## tetragonal PbSnHf2O6 (No. 123), under 3 GPa
HSE06@PBE results
calculated Eg: 3.05 eV

## zinc blende indium antimonide, uniaxially strained by +0.8% along [111]
LDA results
mean atomic volume: 34.1 A^3/atom
observed: unstrained InSb (F-43m): volume = 33.98 Å³/atom (diffraction)

## InTe (Fm-3m), -1% uniaxial strain along [001]
PBE results
ρ: 6.518 g/cm³
mean nearest-neighbour distance: 3.112 angstrom
smallest first-neighbour distance of indium: 3.112 angstrom
distance from In to its farthest first-shell neighbor: 3.150 angstrom
mean strain normal to the load axis: 0.208 %
observed: unstrained InTe (tetragonal, I4/mcm): density = 6.29 g/cm³

## tetragonal LaLuAl2O6 (No. 121)
PBE results
calculated lowest direct band-gap energy E_dir: 3.902 eV

## hexagonal NaNi3C (No. 191)
PBE results
net spin moment: 0.00 μB/atom

## monoclinic hafnium germanate (No. 12)
PBEsol results
isotropic shear modulus μ (Hill approximation): 33.30 GPa
Young's modulus E in the Hill approximation: 93.02 GPa
Poisson's ratio from the Hill-averaged bulk and shear moduli: 0.397
speed of sound (longitudinal, polycrystalline): 5.336 km s⁻¹
transverse acoustic velocity vT in polycrystalline form: 2.210 km s⁻¹

## orthorhombic tantala (No. 65)
PBE+D3(BJ) results
mean atomic volume: 14.0 A^3/atom
observed: Ta2O5 (Pmmm): volume = 12.73 Å³/atom (diffraction)

## trigonal HfMo3N4 (No. 164), ε_biax = -4.5% in the (0001) plane
r²SCAN results
strain perpendicular to the (0001) plane: 2.683 %

## orthorhombic HfSn3Se8 (No. 65), under 1 GPa
r²SCAN results
mean density of states in a window of roughly ±0.4 eV centred on EF: 0.306 states/eV per atom

## cadmium iodide, 2D slab, in-plane εxx = εyy = +3%
LDA results
remark: without LO-TO splitting
ω_max(Γ): 140 cm^-1

## orthorhombic LaPdGa2 (No. 65), uniaxially strained by -3% along [001]
PBE results
mean atomic volume: 21.5 A^3/atom

## monoclinic TaVO5 (No. 10)
PBEsol results
smallest first-neighbour distance of oxygen: 1.659 angstrom
distance from O to its farthest first-shell neighbor: 1.973 angstrom

## monoclinic ZrSiC2 (No. 8), under 6 GPa
HSE06@PBE results
calculated lowest direct band-gap energy E_dir: 0.800 eV

## CsCl-type LaZn (No. 221), ε_biax = -3% in the (111) plane
PET-OMAD-S (machine-learned potential) results
min. optical phonon freq. at Γ (imag. as negative): 110.4 cm^-1

## Ti4TaC5 (R-3m)
PET-OMat-S (machine-learned potential) results
mean atomic volume: 10.4 A^3/atom

## monoclinic Y3Sc2Al3N8 (No. 8)
PBE results
remark: doubtful: it includes the strain energy of another functional's geometry
heat of formation: -1.36 eV per atom